Pb3SnCd2Te6 [P3m1] by HSE06 (remark: doubtful) -> computed direct band gap 0.984 eV
Ir2Al3 [I4/mmm], in the unit cell of Co2Al3 by PBEsol -> 589 nm reflectivity 39.03 %, index of refraction at 589 nm 3.660, k (589 nm) 1.516, index of refraction at 193 nm 2.562, k (193 nm) 2.027
CaMnPH [P63mc] by AM05 (remark: not the ground state) -> total magnetic moment per atom 0.90 μB per atom
MgPd4Ag4 [I4/mmm], -1.5% isotropic strain within the (110) plane by r²SCAN -> electronic density of states near the Fermi level (within about 0.2 eV) 0.318 states/eV per atom, strain energy E_s 2.832 meV atom⁻¹, mean in-plane stress (negative in compression) -2.042 GPa
LaYO3 [P-6m2], +1.6% biaxial strain in (0001), no Poisson relaxation by PBEsol -> computed direct band gap 2.091 eV
CoPtPd2Si5 [P3m1], uniaxial strain ε = +1.5% along [0001] by PBEsol -> average volume per atom 15.1 Å^3/atom
CrVO4-type GaPO4 by DD-RSH-CAM -> computed band gap 7.50 eV; vs measured: GaPO4 (P3121): band gap 7.1 eV
Ti4Ge3O [Cmmm] by PBEsol -> average volume per atom 15.2 Å^3/atom